According to PET-OMat-S (machine-learned potential), InLuSe₂ (R3̄m, rhombohedral) has a heat of formation of -1.28 eV/atom.

At the PBEsol level, In₂AgCu₃Au₂ (C222, orthorhombic) shows a heat of formation of -0.05 eV/atom.

According to r2SCAN+D3(BJ)+SOC, GaAuSe₂ (P4₂/m, tetragonal) has a heat of formation of -0.37 eV/atom.

At the PET-OMAD-S (machine-learned potential) level, Tl₂La₂SSe₃ (P3m1, trigonal) shows a heat of formation of -1.33 eV/atom.

According to r2SCAN, Cd₃BeSeTe₃ (R3m, rhombohedral) has a heat of formation of -0.47 eV/atom.

According to r2SCAN, Rb2AgF5 (P4/mmm) has a heat of formation of -2.13 eV/atom.

According to r2SCAN, B₄N₂PAs (R3m, rhombohedral) has a heat of formation of -0.16 eV/atom.

According to rVV10, Ag2WTe4 (I-42m) has a heat of formation of 0.08 eV/atom.

According to mBEEF, Be₂LiKSb₂ (P3̄m1, trigonal) has a heat of formation of -0.30 eV/atom.

At the LDA level, Na2BiH (I4mm) shows a heat of formation of -0.21 eV/atom.

At the r2SCAN level, ZnLi₂Cl₂Br₂ (Cmmm, orthorhombic) shows a heat of formation of -1.64 eV/atom.

According to r2SCAN+rVV10, SrH₂S₂ (P3̄m1, trigonal) has a heat of formation of -1.10 eV/atom.

According to PBEsol, BaN6 (P21/m) (remark: doubtful: two programs disagree under PBEsol) has a heat of formation of -0.27 eV/atom. In the lab, BaN6 (P21/m) shows a formation enthalpy of -22 kJ/mol.

At the r2SCAN level, Zn₂BeSe₃ (Imm2, orthorhombic) shows a heat of formation of -0.86 eV/atom.

According to PBEsol, Al₂Zr₃Sc (P4̄m2, tetragonal) has a heat of formation of -0.21 eV/atom.

At the PET-OMat-S (machine-learned potential) level, WTa₃N₄ (P6̄m2, hexagonal) shows a heat of formation of -0.97 eV/atom.

According to PET-OMAD-S (machine-learned potential), Pb3HgSn2Te6 (Amm2) has a heat of formation of -0.28 eV/atom.

According to r2SCAN, GaNb₅ (P2/m, monoclinic) has a heat of formation of -0.15 eV/atom.

At the PET-OMat-S (machine-learned potential) level, Ga₂Al₂PAs₃ (Pmm2, orthorhombic) shows a heat of formation of -0.43 eV/atom.

At the LDA level, SrTeO₄ (strontium tellurate) (P2/c, monoclinic) (remark: doubtful: it includes the strain energy of another functional's geometry) shows a heat of formation of -2.11 eV/atom.

According to HSE06, Co₆TaHfSc₄ (I4/mmm, tetragonal) has a heat of formation of -0.49 eV/atom.

At the PET-OMat-S (machine-learned potential) level, B2 RhAl (Pm-3m) shows a heat of formation of -1.09 eV/atom. Experiment gives RhAl (Pm-3m) a formation enthalpy of -212.7 kJ/mol (powder, direct synthesis calorimetry).

According to optB88-vdW, CdGeAsSb (Cc) has a heat of formation of -0.02 eV/atom.

According to HSE06, AlCuSi₂O₆ (R32, rhombohedral) has a heat of formation of -2.17 eV/atom.

At the r2SCAN level, PbMgLi₂Se₃S (P1, triclinic) shows a heat of formation of -1.02 eV/atom.

According to PBEsol, Zn₃HgS₂Te₂ (P3m1, trigonal) has a heat of formation of -0.39 eV/atom.

According to PET-OMAD-S+D3(BJ) (machine-learned potential), Sr₂ZnPBi (P2₁/m, monoclinic) has a heat of formation of -0.83 eV/atom.

According to mBEEF, LuSr₂AsO₆ (Fm3̄m, cubic) has a heat of formation of -2.87 eV/atom.

According to PBEsol, sulvanite-type copper vanadium telluride has a heat of formation of -0.20 eV/atom.

At the rVV10 level, Ca₂AsPS₆ (R3, rhombohedral) shows a heat of formation of -1.06 eV/atom.

At the r2SCAN level, MoCr5 (C2/m) shows a heat of formation of 0.28 eV/atom.

At the LDA level, CoIrCaSi₂ (I4̄m2, tetragonal) shows a heat of formation of -0.86 eV/atom.